When HgCu<sub>2</sub>GeTe<sub>2</sub>S<sub>2</sub> (space group Fmm2, No. 42) is calculated with r²SCAN, the calculated VBM–CBM gap is 0.0 eV.
We ran r²SCAN on chalcopyrite magnesium silicon nitride (space group I-42d, No. 122) and found that its calculated VBM–CBM gap is 4.0 eV. In experiments on MgSiN2 (wurtzite-type superstructure, orthorhombic, Pna21), the band gap is 5.6 eV (powder, X-ray absorption and emission spectroscopy).
We ran r²SCAN+rVV10 on AuBrF<sub>6</sub> (space group P2<sub>1</sub>, No. 4) and found that its calculated VBM–CBM gap is 2.4 eV.
When InAsS<sub>3</sub> (space group Cmc2<sub>1</sub>, No. 36) is calculated with r²SCAN+rVV10, the calculated VBM–CBM gap is 1.1 eV.
We ran r²SCAN+U on Fe<sub>7</sub>Ca<sub>2</sub>O<sub>11</sub> (space group C2/m, No. 12) and found that its calculated VBM–CBM gap is 0.4 eV.
When praseodymium trihydroxide (Pr(OH)<sub>3</sub>) (space group P6<sub>3</sub>/m, No. 176) is calculated with r²SCAN (remark: 4f levels left out), the calculated VBM–CBM gap is 4.3 eV.
When MoSnInO<sub>6</sub> (space group P4<sub>2</sub>nm, No. 102) is calculated with r²SCAN+U, the calculated VBM–CBM gap is 1.9 eV.
We ran r²SCAN+U on Fe<sub>3</sub>MnO<sub>5</sub> (space group Cmcm, No. 63) and found that its calculated VBM–CBM gap is 1.3 eV.
We ran r²SCAN on PbCsPO<sub>4</sub> (space group Pnma, No. 62) and found that its calculated VBM–CBM gap is 4.6 eV.
When RhYbSr<sub>3</sub>O<sub>6</sub> (space group R-3c, No. 167) is calculated with r²SCAN, the calculated VBM–CBM gap is 0.6 eV.
We ran r²SCAN on Cu<sub>2</sub>SiTe<sub>2</sub>Se (space group Cmc2<sub>1</sub>, No. 36) and found that its calculated VBM–CBM gap is 0.5 eV.
When NaRbO (space group P4/nmm, No. 129) is calculated with r²SCAN, the calculated VBM–CBM gap is 2.9 eV.
We ran r²SCAN on zirconium monosulfide (ZrS) (space group P4/nmm, No. 129) and found that its calculated VBM–CBM gap is 0.0 eV. Experimentally, ZrS (NaCl type, Fm-3m) has a band gap of 0 eV (a metal, no gap).
We ran r²SCAN on C40 TaSi2 (space group P6222) and found that its calculated VBM–CBM gap is 0.0 eV. In experiments on it, the band gap is 0 eV (a metal, no gap).
We ran r²SCAN on KHoC<sub>2</sub>O<sub>6</sub> (space group C2/c, No. 15) (remark: 4f levels left out) and found that its calculated VBM–CBM gap is 5.0 eV.
When K<sub>3</sub>Nb<sub>3</sub>O<sub>12</sub>B<sub>2</sub> (space group P31m, No. 157) is calculated with r²SCAN, the calculated VBM–CBM gap is 2.9 eV.